Na3In2GaO6 (space group P-31m), -1% uniaxial strain along [0001]; DD-PBE0; calculated smallest valence-to-conduction band gap at the same k-point 4.999 eV
CaZrO3 (calcium zirconium oxide) (space group Pm-3m, #221), at the lattice parameters of CaGeO3; DFT-r2SCAN; calculated smallest valence-to-conduction band gap at the same k-point 3.664 eV
NaK3ZrSe4 (sodium potassium zirconium selenide) (space group P-43m, #215); r²SCAN0; calculated smallest valence-to-conduction band gap at the same k-point 3.667 eV
CaTl2I4 (calcium thallium iodide) (space group C2/m, #12), ε_[010] = -2.4%, uniaxial; evGW0@PBEsol; calculated smallest valence-to-conduction band gap at the same k-point 4.090 eV
SnSi5C6 (space group P3m1); GFN1-xTB (tight binding); calculated smallest valence-to-conduction band gap at the same k-point 2.531 eV
Fr2NaTlF6 (francium sodium thallium fluoride) (space group Fm-3m, #225); RS-DDH+SOC; calculated smallest valence-to-conduction band gap at the same k-point 7.322 eV
Sc2Ge2S7 (space group C2/m); DFT-HSE06; calculated smallest valence-to-conduction band gap at the same k-point 1.946 eV
Lu4N2O3 (space group C2/m, #12), at the lattice parameters of La4N2O3; DFT-HSE06; calculated smallest valence-to-conduction band gap at the same k-point 2.727 eV
BeIn2SnAs2P2 (space group C2, #5), at 3 GPa; HISS+SOC; calculated smallest valence-to-conduction band gap at the same k-point 1.801 eV
Cu2AlBS4 (space group I-4), +1.6% biaxial strain in the (001) plane, other dimensions held; HISS; calculated smallest valence-to-conduction band gap at the same k-point 3.519 eV; energy difference ΔE with respect to the unstrained lattice 5.295 meV/atom; average of the two in-plane principal stresses (tension taken as positive) 3.139 GPa
Pd2Te2IBr3 (space group Pm, #6); r²SCAN+rVV10; calculated smallest valence-to-conduction band gap at the same k-point 0.820 eV
Cu2AlBSe4 (space group I-4, #82), +3% [001] uniaxial strain, lateral dimensions fixed; GW (G0W0@r²SCAN); calculated smallest valence-to-conduction band gap at the same k-point 2.067 eV
wolframite InTaO4 (space group P2/c), -1% uniaxial strain along [010]; HISS; calculated smallest valence-to-conduction band gap at the same k-point 6.369 eV
InAlN2 (indium aluminum nitride) (space group P3m1, #156), +1% (11-20) biaxial strain, out-of-plane dimension fixed; OFR2; calculated smallest valence-to-conduction band gap at the same k-point 0.823 eV [observed: Al0.5In0.5N (alloy, wurtzite, P63mc): optical gap = 2.56 eV (film, sputtered on sapphire, degenerate n-type 10^20-10^21 cm-3, Burstein-Moss shifted)]
Sr2PdH4 (strontium palladium hydride) (space group I4/mmm, #139), at the lattice parameters of Ca2PdH4; DFT-PBEsol; calculated smallest valence-to-conduction band gap at the same k-point 1.305 eV
Pb4CdSTe4 (space group R3m, #160), +1.2% [11-20]/[1-100] shear strain; HSE12s+SOC; calculated smallest valence-to-conduction band gap at the same k-point 0.499 eV; energy difference ΔE with respect to the unstrained lattice -1.217 meV/atom; shear component of the stress tensor -0.114 GPa
BaSnO3 (barium tin oxide) (space group Cmcm, #63); DFT-HSE06; calculated smallest valence-to-conduction band gap at the same k-point 3.602 eV [observed: BaSnO3 (Pm-3m): smallest direct gap = 3.5 eV (single crystal, onset of direct absorption, approximate, ellipsometry)]
ZnSiO3 (space group Amm2, #38), at the lattice parameters of ZnGeO3; CAM-B3LYP; calculated smallest valence-to-conduction band gap at the same k-point 7.713 eV
MgBi2ZrO6 (magnesium bismuth zirconium oxide) (space group R-3, #148); DFT-HSE06; calculated smallest valence-to-conduction band gap at the same k-point 3.814 eV
CuHg2InSe4 (copper mercury indium selenide) (space group I-42m, #121), at the lattice parameters of CuHg2GaSe4; DFT-HSE06; calculated smallest valence-to-conduction band gap at the same k-point 0.406 eV
AgP2 (silver phosphide) (space group P21/c, #14), (100) in-plane biaxial strain of +1%; rev-vdW-DF2; calculated smallest valence-to-conduction band gap at the same k-point 0.673 eV
PbO (space group Pnma), at 2 GPa; DD-r²SCANH+SOC; calculated smallest valence-to-conduction band gap at the same k-point 2.689 eV [observed: PbO (P4/nmm) at ambient pressure: smallest direct gap = 2.84 eV (300 K, optical absorption)]
Mg3BN3 (space group P4/mmm, #123), ε_[001] = +2%, uniaxial; WC; calculated smallest valence-to-conduction band gap at the same k-point 0.638 eV
InGaN2 (indium gallium nitride) (space group R3m, #160), at 16 GPa; PBEsol+D3(BJ); calculated smallest valence-to-conduction band gap at the same k-point 0.487 eV [observed: In0.5Ga0.5N (alloy, wurtzite, P63mc): band gap = 1.75 eV (film, 295 K, optical absorption)]